hybrid DFT (HSE06) predicts that In4Hf2SiO12 (P1) has a calculated E_g (direct) of 4.139 eV.
DFT (PBEsol) predicts that magnesium titanium trioxide perovskite (No. 62) has a Debye temperature from elastic constants of 809.8 K. Measurements on MgTiO3 (R-3) find a Debye temperature of 687 K (from elastic constants, from the density and sound velocities measured by Liebermann).
DFT (r2SCAN) gives Hf6NO (No. 143) a calculated energy band gap of 0.00 eV.
DFT-LDA gives IrCo2NiGa4 (No. 166) a density of states N(E) averaged over approximately E_F ± 0.2 eV of 0.585 states/eV per atom, a spin polarization near the Fermi level of -20.90 % and a maximum local spin moment of 0.454 Bohr magnetons.
MACE-MPA-0 (machine-learned potential) gives B1 indium mononitride (pressurized to 1 GPa) an aggregate compressional wave velocity V_P of 6.068 km s⁻¹, a v_t (polycrystal) of 3.408 km s⁻¹ and a Debye temperature from elastic constants of 481.9 K. In the lab, InN (wurtzite, P63mc) at ambient pressure shows a Debye temperature of 660 K (calorimetric, calorimetry).
PET-OMAD-S (machine-learned potential) predicts that Sc4PdAg3 (No. 123) has a Hill shear modulus of 33.68 GPa, an isotropic Young's modulus in the Voigt–Reuss–Hill (VRH) scheme of 89.98 GPa, an elastic stiffness constant C11 of 117.8 GPa, an elastic stiffness constant C12 of 78.90 GPa, an elastic stiffness constant C13 of 78.75 GPa and an elastic stiffness constant C33 of 114.4 GPa.
DFT (r2SCAN) predicts that Ti2InN (P63/mmc) (+1.6% biaxial strain in the (10-10) plane) has a strain perpendicular to the (10-10) plane of -0.937 %.
DFT (PBEsol) gives Ga7As6Sb (No. 160) a volume per atom of 23.5 Å^3/atom.
DFT (r2SCAN) gives Ru5Ir (No. 65) a density of states N(E) averaged over approximately E_F ± 0.2 eV of 0.939 states/eV per atom.
DFT (PBEsol) gives LiCuVF6 (No. 149) an E_form of -2.48 eV per atom.
DFT (r2SCAN) predicts that Hf4Pd5In (No. 123) has an elastic stiffness constant C33 of 178.8 GPa, an elastic stiffness constant C44 of 37.70 GPa, an isotropic Poisson ratio (VRH) of 0.383, an aggregate compressional wave velocity V_P of 3.905 km s⁻¹, a v_t (polycrystal) of 1.700 km s⁻¹ and a Debye temperature from elastic constants of 217.6 K.
GAM gives UNi5 (F-43m) (+1% biaxial strain in the (001) plane) a volume per atom of 13.3 Å^3/atom.
HSEsol gives HfZnGa2 (No. 123) a calculated energy band gap of 0.00 eV.
hybrid DFT (HSE06) predicts that tetragonal strontium titanium trioxide (No. 140) (pressurized to 3 GPa) has a calculated E_g (direct) of 3.404 eV. Experiment gives SrTiO3 (perovskite, I4/mcm) at ambient pressure a band gap of 3.26 eV (single crystal, 3 K, optical absorption).
r²SCAN+SOC gives Au9CuAg2 (No. 65) a calculated energy band gap of 0.00 eV.
hybrid DFT (HSE06) predicts that Zn2InSb2 (No. 139) (+2.4% (110) biaxial strain) has a volume per atom of 26.1 Å^3/atom.
DFT (PBEsol) gives CuZnS2O8 (C2/m) (+1.5% biaxial strain in the (001) plane) a density of states N(E) averaged over approximately E_F ± 0.4 eV of 0.192 states/eV per atom, a spin polarization near the Fermi level of -68.34 %, a maximum local spin moment of 0.637 Bohr magnetons, a strain-induced change in total energy of 2.485 meV per atom and an average in-plane normal stress (+ tensile, − compressive) of 2.361 GPa.
hybrid DFT (HSE06) gives KBa2O6I (No. 148) (+1.6% axial strain along [11-20] at fixed cross-section) an average distance from each atom to its closest neighbor of 2.110 angstrom, a minimum first-shell distance around Ba of 2.703 angstrom and a longest Ba bond length in the first coordination shell of 3.291 angstrom.
DFT (r2SCAN) gives cubic Laves phase ZrCo2 (+1.5% (001) biaxial strain) a lowest zone-center optical phonon frequency (negative if imaginary) of 109.4 cm^-1.
DFT (PBEsol) gives Eu3SnZnTe5 (No. 160) (pressurized to 2 GPa) a density of states N(E) averaged over approximately E_F ± 0.2 eV of 1.184 states/eV per atom, a spin polarization near the Fermi level of 92.10 % and a maximum local spin moment of 6.831 Bohr magnetons.
DD-RSH-CAM gives C2H6Cd (No. 14) a calculated E_g (direct) of 6.316 eV.
r²SCAN+D3(BJ) gives NbW3S4Te4 (No. 6) a volume per atom of 22.2 Å^3/atom.
DFT (PBEsol) predicts that SrMg2NiF8 (No. 10) has a Hill shear modulus of 34.04 GPa, an isotropic Young's modulus in the Voigt–Reuss–Hill (VRH) scheme of 90.48 GPa, a maximum local spin moment of 1.691 Bohr magnetons, an isotropic Poisson ratio (VRH) of 0.329, an aggregate compressional wave velocity V_P of 5.966 km s⁻¹ and a v_t (polycrystal) of 3.011 km s⁻¹.
hybrid DFT (HSE06) gives Ti3SbO2 (No. 164) (pressurized to 9 GPa) a density of states N(E) averaged over approximately E_F ± 0.2 eV of 0.516 states/eV per atom.
DFT (PBEsol) predicts that LaPtInO6 (No. 149) has an E_form of -1.56 eV per atom.
DFT (PBEsol) gives In6Te2S (C2/m) a crystal density of 6.388 g/cc, an average distance from each atom to its closest neighbor of 2.942 angstrom, an a of 13.21 angstrom, a unit-cell edge length b of 4.221 angstrom, a lattice constant c of 9.128 angstrom and a lattice parameter β (conventional cell) of 94.43 °.
HSE12 predicts that RhSn2 (No. 64) (uniaxial strain ε = -2% along [100]) (remark: doubtful: the average over energy may be far from the value at the Fermi level itself, and can even change the other way) has a density of states N(E) averaged over approximately E_F ± 0.4 eV of 0.272 states/eV per atom.
HSE06+D3 predicts that ordered In0.25Al0.75S (No. 186) has a volume per atom of 23.2 Å^3/atom.
DFT (r2SCAN) gives Cu4ScInAl2S4Se4 (No. 5) (-1% (100) biaxial strain) a volume per atom of 21.0 Å^3/atom.
DFT (r2SCAN) predicts that Ir3Al (I4/mcm) (+2% biaxial strain in the (001) plane, other dimensions held) has a density of states N(E) averaged over approximately E_F ± 0.2 eV of 0.756 states/eV per atom, a strain-induced change in total energy of 22.61 meV per atom and an average in-plane normal stress (+ tensile, − compressive) of 12.08 GPa.
DFT (PBEsol) predicts that Ge2SnO4 (No. 12) has an E_form of -1.44 eV per atom.
DFT (PBEsol) gives Ni2PdIn2 (No. 156) a volume per atom of 16.1 Å^3/atom.